Pt₃Eu₂Tm₃ (P6₃/mcm) by PBE+U => formation energy per atom -0.85 eV atom⁻¹
WTiTe₈ (P422) by r2SCAN (remark: doubtful: it includes the strain energy of another functional's geometry) => formation energy per atom -0.21 eV atom⁻¹
PbMnCl6 (Pmma) by LDA (remark: doubtful: it includes the strain energy of another functional's geometry) => formation energy per atom -0.85 eV atom⁻¹
BiAlO₄ (P3₁21) by PBE => formation energy per atom -1.48 eV atom⁻¹
W₄S₃Se₄Te (Cm) by rev-vdW-DF2 => formation energy per atom -0.63 eV atom⁻¹
La₄B₂N₅ (C2/m) by PBE => formation energy per atom -1.33 eV atom⁻¹
scandium orthotantalate (P2₁/c) by PBEsol => formation energy per atom -3.22 eV atom⁻¹
Ti₂ZrBa₃O₉ (Pmm2) by LDA (remark: doubtful: it includes the strain energy of another functional's geometry) => formation energy per atom -3.54 eV atom⁻¹
WV3Se2Te6 (P3m1) by rev-vdW-DF2 => formation energy per atom -0.32 eV atom⁻¹
As₂Te₂O (R3m) by LDA (remark: doubtful: it includes the strain energy of another functional's geometry) => formation energy per atom -0.17 eV atom⁻¹
RuFe (Pm3̄m) by r²SCAN+rVV10 (remark: doubtful) => formation energy per atom 0.09 eV atom⁻¹
MoNbAl4 (P2) by PET-MAD-S 1.6 (machine-learned potential) => formation energy per atom -0.22 eV atom⁻¹
GeHf₂N₄ (P2₁/m) by AM05 (remark: doubtful: it includes the strain energy of another functional's geometry) => formation energy per atom -1.17 eV atom⁻¹
TaSnSe₄ (P3̄m1) by PBE (remark: doubtful: it includes the strain energy of another functional's geometry) => formation energy per atom -0.35 eV atom⁻¹
zirconium dialuminide (Fd3̄m) by r2SCAN => formation energy per atom -0.61 eV atom⁻¹; vs experiment: ZrAl2 (P63/mmc): formation enthalpy -147 kJ/mol (298.15 K, value recommended from a review of earlier thermodynamic measurements)
CrTiLa₂O₇ (Cmc2₁) by PBE+U => formation energy per atom -3.35 eV atom⁻¹
alpha-disodium disulfide by PBE (remark: doubtful: it includes the strain energy of another functional's geometry) => formation energy per atom -0.83 eV atom⁻¹; vs experiment: formation enthalpy -201.3 kJ/mol (298 K)
ordered WGe₀.₅Si₁.₅ (Pm) by PBEsol => formation energy per atom -0.33 eV atom⁻¹
SrCaF4 (P4/mmm) by PET-MAD-S 1.6 (machine-learned potential) => formation energy per atom -4.26 eV atom⁻¹
Sn₂GeSiO₈ (Cmmm) by PBE (remark: doubtful: it includes the strain energy of another functional's geometry) => formation energy per atom -1.64 eV atom⁻¹
BiCaS₂F (P4/nmm) by LDA (remark: doubtful: it includes the strain energy of another functional's geometry) => formation energy per atom -1.94 eV atom⁻¹
Al2PbSnO6 (P4/mmm) by SevenNet-l3i5 (machine-learned potential) => formation energy per atom -0.66 eV atom⁻¹
cubic potassium niobium oxide by revPBE => formation energy per atom -2.43 eV atom⁻¹; vs experiment: KNbO3 (orthorhombic perovskite, Amm2): formation enthalpy -1336 kJ/mol, or -2.769 eV/atom (powder, 298 K, oxide melt solution calorimetry with thermochemical cycle)
beta-moly disilicide (P6₂22) by PBE (remark: doubtful: it includes the strain energy of another functional's geometry) => formation energy per atom -0.47 eV atom⁻¹; vs experiment: MoSi2 (I4/mmm): formation enthalpy -31.48 kcal/mol (298 K)
V₂PAsS₆ (Cm) by LDA (remark: doubtful: it includes the strain energy of another functional's geometry) => formation energy per atom -0.57 eV atom⁻¹
Pb₂SnCGe₂ (I4̄m2) by RPBE => formation energy per atom 0.67 eV atom⁻¹
ReK₂Cl₃Br₃ (R3m) by PBE => formation energy per atom -1.20 eV atom⁻¹
VLiCs₂O₄ (Cmc2₁) by PBE+U => formation energy per atom -2.39 eV atom⁻¹
ZrHfSn₂O₆ (P4/mmm) by PBEsol => formation energy per atom -2.47 eV atom⁻¹
K2NbSbO6 (Fm-3m) by revPBE (remark: doubtful: it includes the strain energy of another functional's geometry) => formation energy per atom -1.86 eV atom⁻¹
CrMn₆CdO₁₂ (R3̄) by PBE+U => formation energy per atom -1.93 eV atom⁻¹
Pb₂Cd₄S₅Te (P3m1) by PBE => formation energy per atom -0.50 eV atom⁻¹